Computed values

| Formula | Symmetry | expt. | Functional | Result |
|---|---|---|---|---|
| Ta₆O₁₃ | C2/m, monoclinic | - | r2SCAN | unscreened plasma energy of free electrons 2.81 eV; least unscreened plasma energy over polarisations 0.77 eV; lowest plasmon 2.77 eV; width of clear window above plasmon 2.02 eV; sunlight absorbed by an opaque piece 64 %; daylight through a 10 nm film 82 % |
| YScCu₄ | Immm, orthorhombic | - | r2SCAN | unscreened plasma energy of free electrons 5.06 eV; least unscreened plasma energy over polarisations 4.01 eV; lowest plasmon 12.39 eV; plasmonic quality −ε1/ε2 at 633 nm 1.5; sunlight absorbed by an opaque piece 30 %; daylight through a 10 nm film 49 % |
| tantalum diselenide | C2/m, monoclinic | TaSe2 (P63/mmc): plasma energy 0.746 eV (along c, from the spectral weight below 2,000 cm⁻¹, by infrared reflectivity, on a single crystal) | r2SCAN+rVV10 | unscreened plasma energy of free electrons 2.73 eV; least unscreened plasma energy over polarisations 1.45 eV; lowest plasmon 20.94 eV; plasmonic quality −ε1/ε2 at 633 nm 0.09; sunlight absorbed by an opaque piece 57 %; daylight through a 10 nm film 49 % |
| LaAg₅ | P6/mmm, hexagonal | - | r2SCAN | unscreened plasma energy of free electrons 4.92 eV; least unscreened plasma energy over polarisations 4.34 eV; lowest plasmon 7.92 eV; plasmonic quality −ε1/ε2 at 633 nm 0.97; sunlight absorbed by an opaque piece 33 %; daylight through a 10 nm film 39 % |
| CoRhIr₂ | I4/mmm, tetragonal | - | r2SCAN | unscreened plasma energy of free electrons 6.45 eV; least unscreened plasma energy over polarisations 5.94 eV; plasmonic quality −ε1/ε2 at 633 nm 0.51; sunlight absorbed by an opaque piece 24 %; daylight through a 10 nm film 8 %; width of hyperbolic range 0.00 eV |
| Ba₂Cu | I4/mmm, tetragonal | - | r2SCAN+rVV10 | unscreened plasma energy of free electrons 3.35 eV; least unscreened plasma energy over polarisations 3.03 eV; lowest plasmon 7.56 eV; plasmonic quality −ε1/ε2 at 633 nm 0.53; sunlight absorbed by an opaque piece 45 %; daylight through a 10 nm film 52 % |
| Zr₆PtSb₂ | P6̄2m, hexagonal | - | r2SCAN | unscreened plasma energy of free electrons 3.22 eV; least unscreened plasma energy over polarisations 1.82 eV; lowest plasmon 17.14 eV; sunlight absorbed by an opaque piece 44 %; daylight through a 10 nm film 23 %; width of hyperbolic range 0.00 eV |
| Mg₂Ni₃Sn₃ | P6₃/mcm, hexagonal | - | r2SCAN | unscreened plasma energy of free electrons 5.13 eV; lowest plasmon 14.50 eV; plasmonic quality −ε1/ε2 at 633 nm 0.24; sunlight absorbed by an opaque piece 35 %; daylight through a 10 nm film 22 %; width of hyperbolic range 0.00 eV |
| ordered ZnIn₀.₅Ga₂.₅ | Immm, orthorhombic | - | r2SCAN | unscreened plasma energy of free electrons 7.21 eV; least unscreened plasma energy over polarisations 6.60 eV; lowest plasmon 13.00 eV; plasmonic quality −ε1/ε2 at 633 nm 1.3; sunlight absorbed by an opaque piece 16 %; daylight through a 10 nm film 8 % |
| Sc₂Ni₂Be | C2/c, monoclinic | - | r2SCAN | unscreened plasma energy of free electrons 3.36 eV; least unscreened plasma energy over polarisations 2.41 eV; lowest plasmon 14.17 eV; plasmonic quality −ε1/ε2 at 633 nm 0.21; sunlight absorbed by an opaque piece 38 %; daylight through a 10 nm film 27 % |
| IrPdPt | P3m1, trigonal | - | r2SCAN | unscreened plasma energy of free electrons 7.00 eV; least unscreened plasma energy over polarisations 6.43 eV; plasmonic quality −ε1/ε2 at 633 nm 1.2; sunlight absorbed by an opaque piece 18 %; daylight through a 10 nm film 16 %; width of hyperbolic range 0.00 eV |
| Mg₂Pd₂Au₃ | C2/m, monoclinic | - | r2SCAN | unscreened plasma energy of free electrons 6.29 eV; least unscreened plasma energy over polarisations 5.76 eV; plasmonic quality −ε1/ε2 at 633 nm 0.61; sunlight absorbed by an opaque piece 31 %; daylight through a 10 nm film 34 %; width of hyperbolic range 0.00 eV |
| Nb₂PTe₂ | R3̄m, rhombohedral | - | r2SCAN+rVV10 | unscreened plasma energy of free electrons 3.51 eV; least unscreened plasma energy over polarisations 1.23 eV; lowest plasmon 5.13 eV; sunlight absorbed by an opaque piece 50 %; daylight through a 10 nm film 21 %; width of hyperbolic range 0.46 eV |
| Ca₃AuZn₂ | P4/mmm, tetragonal | - | r2SCAN | unscreened plasma energy of free electrons 5.86 eV; least unscreened plasma energy over polarisations 5.64 eV; lowest plasmon 11.56 eV; plasmonic quality −ε1/ε2 at 633 nm 1.6; sunlight absorbed by an opaque piece 28 %; daylight through a 10 nm film 56 % |
| HgGeSe | C2/m, monoclinic | - | r2SCAN+rVV10 | unscreened plasma energy of free electrons 1.73 eV; least unscreened plasma energy over polarisations 1.06 eV; lowest plasmon 14.31 eV; interband onset 0.50 eV; sunlight absorbed by an opaque piece 58 %; daylight through a 10 nm film 33 % |
| Mg₆RhIn₂ | P6̄2m, hexagonal | - | r2SCAN | unscreened plasma energy of free electrons 5.08 eV; least unscreened plasma energy over polarisations 4.90 eV; lowest plasmon 11.66 eV; plasmonic quality −ε1/ε2 at 633 nm 0.76; sunlight absorbed by an opaque piece 27 %; daylight through a 10 nm film 18 % |
| Ta4Nb3Ni6 | R-3m | - | r2SCAN | unscreened plasma energy of free electrons 2.67 eV; least unscreened plasma energy over polarisations 2.61 eV; lowest plasmon 19.48 eV; plasmonic quality −ε1/ε2 at 633 nm 0.18; sunlight absorbed by an opaque piece 35 %; daylight through a 10 nm film 19 % |
| Ta₂NiAl₃ | R3̄m, rhombohedral | - | r2SCAN | unscreened plasma energy of free electrons 3.55 eV; least unscreened plasma energy over polarisations 3.43 eV; lowest plasmon 19.63 eV; sunlight absorbed by an opaque piece 46 %; daylight through a 10 nm film 24 %; width of hyperbolic range 0.00 eV |
| Y2RhSn | P21/m | - | r2SCAN | unscreened plasma energy of free electrons 2.61 eV; least unscreened plasma energy over polarisations 1.83 eV; lowest plasmon 13.87 eV; plasmonic quality −ε1/ε2 at 633 nm 0.21; sunlight absorbed by an opaque piece 45 %; daylight through a 10 nm film 32 % |
| YCuP₂ | P4/nmm, tetragonal | - | r2SCAN | unscreened plasma energy of free electrons 5.20 eV; least unscreened plasma energy over polarisations 1.18 eV; lowest plasmon 17.69 eV; sunlight absorbed by an opaque piece 48 %; daylight through a 10 nm film 38 %; width of hyperbolic range 1.02 eV |
| Ni₂RhCu₅ | Pbam, orthorhombic | - | r2SCAN | unscreened plasma energy of free electrons 3.37 eV; least unscreened plasma energy over polarisations 3.04 eV; plasmonic quality −ε1/ε2 at 633 nm 0.51; sunlight absorbed by an opaque piece 31 %; daylight through a 10 nm film 23 %; width of hyperbolic range 0.00 eV |
| LaIr₂Ge | I4₁/amd, tetragonal | - | r2SCAN | unscreened plasma energy of free electrons 1.98 eV; least unscreened plasma energy over polarisations 1.72 eV; lowest plasmon 14.77 eV; sunlight absorbed by an opaque piece 47 %; daylight through a 10 nm film 21 %; width of hyperbolic range 0.00 eV |
| Y3Mg3Zn8 | Immm | - | r2SCAN | unscreened plasma energy of free electrons 4.06 eV; least unscreened plasma energy over polarisations 3.36 eV; lowest plasmon 12.70 eV; plasmonic quality −ε1/ε2 at 633 nm 0.71; sunlight absorbed by an opaque piece 34 %; daylight through a 10 nm film 30 % |
| YCu₂Sb₂O₄Se₂ | I4/mmm, tetragonal | - | r2SCAN+rVV10 | unscreened plasma energy of free electrons 2.03 eV; least unscreened plasma energy over polarisations 0.57 eV; lowest plasmon 1.20 eV; width of clear window above plasmon 0.58 eV; sunlight absorbed by an opaque piece 68 %; daylight through a 10 nm film 57 % |